Compound & Symmetry & System & Method & Remark & Result & observed \\
\hline
tetragonal Pb4Ga4GeS12 & P-421c, #114 & - & r2SCAN+rVV10 & - & volume 23.4 Å³/atom & volume = 23.43 Å³/atom (293 K, diffraction) \\
tetragonal thorium oxytelluride & P4/nmm, #129 & - & HSE & it relaxed far from the starting structure & lattice parameter along the a axis 4.017 Å; c-axis length 8.938 Å & a = 4.128, c = 7.558 Å (diffraction) \\
chalcopyrite cadmium tin arsenide & - & - & r2SCAN0 & - & Debye temperature 249 K & Debye temperature = 223 K (from elastic constants) \\
zincblende boron phosphide & F-43m, #216 & - & r²SCAN & - & TO(Γ) frequency 819 cm⁻¹ & zone-centre TO phonon = 799 cm⁻¹ (zincblende) \\
LaNi12B6 & Cmc21 & - & revPBE+D3 & - & heat of formation -0.41 eV per atom & - \\
BaHgSe2 & Pmc21 & - & HSEsol & - & lattice parameter along the a axis 4.348 Å; unit cell dimension b 14.809 Å; c-axis length 7.569 Å & a = 4.358, b = 14.881, c = 7.59 Å (153 K, diffraction, on the paper's own axes) \\
orthorhombic caesium metavanadate & Pbcm, #57 & - & BEEF-vdW & - & heat of formation -2.43 eV per atom & - \\
monoclinic Li2SO4·H2O & P21, #4 & at the r2SCAN geometry & G0W0@r2SCAN & - & calculated band gap 9.80 eV & - \\
lorandite (TlAsS2) & - & - & SCAN & - & heat of formation -0.33 eV per atom & - \\
cubic nickel(II) oxide & Fm-3m, #225 & - & r2SCAN+rVV10 & - & atomisation energy per atom 5.09 eV per atom & cohesive energy = 219 kcal/mol \\
blythite (Mn5Si3O12) & - & - & B3LYP & - & spin contribution to the Mn magnetic moment 4.38 μB & - \\
antifluorite magnesium germanide & - & - & GGA-PBEsol & - & heat of formation -0.28 eV per atom & formation enthalpy = -115 kJ/mol \\
monoclinic manganese tetraboride & P21/c, #14 & - & DFT-LDA & - & shear modulus (isotropic average) 259 GPa; orientation-averaged Young's modulus 604 GPa; isotropic Poisson's ratio 0.168; elastic stiffness constant C11 576 GPa; elastic stiffness constant C12 102 GPa; elastic stiffness constant C13 118 GPa & - \\
B1 lanthanum antimonide & - & - & r2SCAN0 & - & lattice parameter along the a axis 6.553 Å & a = 6.48 Å (NaCl type (B1)) \\
zincblende zinc(II) selenide & - & - & OFR2 & - & K_0 66 GPa & bulk modulus = 64.9 GPa (polycrystal, ultrasonic pulse-echo overlap) \\
ceria (CeO2) & Fm-3m & - & HSE & of the electrons alone, at long wavelengths & RI 2.39; birefringence δ 0.000 & refractive index = 2.2 (fluorite, infrared) \\
ilmenite NiTiO3 & R-3 & - & r2SCAN0 & - & calculated band gap 5.71 eV & - \\
A15 Nb3Ge & Pm-3n & - & r2SCAN0 & - & heat of formation -0.43 eV per atom & - \\
BaTe4O9 & C2/c & - & HSE & - & heat of formation -1.32 eV per atom & - \\
rhombohedral rubidium terbium selenide (RbTbSe2) & R-3m, #166 & - & revPBE+D3 & - & lattice parameter along the a axis 4.179 Å; c-axis length 23.785 Å & a = 4.22, c = 23.631 Å (153 K, diffraction) \\
zinc-blende GaP & F-43m & - & vdW-DF-cx & - & lattice parameter along the a axis 5.457 Å & a = 5.45 Å (cubic, 298 K) \\
fcc palladium & - & - & rev-vdW-DF2 & - & longitudinal sound velocity 4.54 km s⁻¹; transverse sound velocity v_t 2.00 km s⁻¹; Debye temperature 270 K & longitudinal speed of sound = 4540 m/s, or 4.54 km/s (fcc, 293 K), transverse speed of sound = 1.958 km/s (298 K, quasi-isotropic), Debye temperature = 274 K (compiled low-temperature limit) \\
BiTeI & P3m1 & - & revPBE & it relaxed far from the starting structure & lattice parameter along the a axis 4.479 Å; c-axis length 9.747 Å & a = 4.339 Å \\
orthorhombic caesium sulfate & - & - & PBE0 & - & highest Γ phonon frequency (with NAC) 1180 cm⁻¹ & - \\
monoclinic magnesium tungsten oxide & - & - & HSE06+D3 & without LO-TO splitting & highest Γ-point phonon frequency 956 cm⁻¹ & highest zone-centre phonon = 916.8 cm⁻¹ (wolframite, single crystal, Raman scattering) \\
rutile ruthenium(IV) oxide & - & - & HSE & the highest of several in any direction & ω_LO(Γ) 793 cm⁻¹ & - \\
rhombohedral thallium bismuth sulfide & R-3m, #166 & - & BLYP & - & heat of formation -0.44 eV per atom & - \\
rocksalt chromium mononitride & - & at the r2SCAN geometry & G0W0@HSE06 & - & calculated band gap 1.51 eV & - \\
Ag7AsS6 & P213 & - & rev-vdW-DF2 & - & heat of formation -0.08 eV per atom & formation enthalpy = -201.9 kJ/mol (powder, 298 K, EMF with solid electrolyte) \\
cubic calcium aluminum tungsten oxide (Ca4Al6WO16) & I-43m, #217 & - & r²SCAN & - & atomisation energy per atom 6.26 eV per atom & - \\
monoclinic sodium triborate & P21/c, #14 & - & B3LYP & - & heat of formation -2.62 eV per atom & formation enthalpy = -2299.1 kJ/mol, or -2.6476 eV/atom (monoclinic, 298 K) \\
tetragonal Tl2212 & I4/mmm, #139 & - & vdW-DF2 & - & volume 16.1 Å³/atom & volume = 14.52 Å³/atom (diffraction) \\